{"formula": "HfMnP", "sg": "Pnma", "xc": "DFT-r2SCAN", "maximum atomic magnetic moment μ_max [Bohr magnetons]": 2.35, "μ_0M [T]": 0.56, "magnitude of the spin polarisation P at the Fermi energy [%]": 48, "E(lowest non-FM order) − E(FM) [meV per magnetic atom]": 14, "experiment": "saturation moment per atom 0.6667 μB (orthorhombic TiNiSi-type, 2 K, magnetometry)"}
{"formula": "Ta2Fe3Ge", "sg": "P6_3/mmc", "xc": "PBEsol+DMFT at 600 K with a fixed double counting, paramagnetic", "energy gap from paramagnetic DMFT [eV]": 0.0, "DFT+DMFT mass enhancement factor": 2.51, "Sommerfeld constant per formula unit calculated within DMFT [mJ/(mol K²)]": 73.1, "largest single-axis instantaneous local moment from dynamical mean-field theory [Bohr magnetons]": 2.01, "maximum single-axis long-lived local moment of the paramagnetic phase from DMFT [Bohr magnetons]": 1.04}
{"formula": "SrLa3MgGaO8", "sg": "Amm2", "xc": "DFT-HSE06", "calculated bandgap energy [eV]": 4.29}
{"formula": "Mn3FeS6", "sg": "R-3", "xc": "DFT-r2SCAN", "maximum atomic magnetic moment μ_max [Bohr magnetons]": 3.88, "μ_0M [T]": 0.46, "magnitude of the spin polarisation P at the Fermi energy [%]": 100, "E(lowest non-FM order) − E(FM) [meV per magnetic atom]": -157}
{"formula": "Rb2KAlO3", "sg": "Cmme", "xc": "DFT-r2SCAN", "ΔH_f [eV per atom]": -2.11}
{"formula": "ScCu4Sn", "sg": "F-43m", "xc": "DFT-r2SCAN", "average volume per atom [Å3/atom]": 14.5}
{"formula": "CdBeS2", "sg": "Pna21", "xc": "r2SCAN+rVV10", "magnetic moment [Bohr magnetons per atom]": 0.00}
{"formula": "LaAc3", "sg": "P6_3/mmc", "xc": "DFT-r2SCAN", "ΔH_f [eV per atom]": 0.01}